formula, symmetry, measured, theory, volume per atom [Å³ per atom]
Mn3KCs2Cl9, R3m, -, r²SCAN+U+rVV10, 26.7
Co2K2Cl7, P2_1, -, r²SCAN+U+rVV10, 26.8
Ag2CsSbCl6, R3, -, r²SCAN+rVV10, 28.1
Ba3In2WO9, Immm, -, r2SCAN meta-GGA, 14.5
C14H12Br2N8O4Pd, P-1, "volume = 11.47 Å³/atom (293 K, diffraction)", r²SCAN+rVV10, 10.8
C14H13BrN2PdS, P-1, -, r²SCAN+rVV10, 10.6
Sn2Al2La3, Immm, -, r2SCAN meta-GGA, 29.2
C5H5AgClN3O3, P2_12_12, "volume = 12.00 Å³/atom (298 K, diffraction)", r²SCAN+rVV10, 11.4
Y4SiAsTe2, P2/m, -, r²SCAN+rVV10, 26.9
InZnAg3, P-1, -, r2SCAN meta-GGA, 17.7
Ni2InTe, Pbcm, -, r2SCAN meta-GGA, 17.4
V4HfS8, P6_3/mmc, -, r2SCAN meta-GGA, 17.6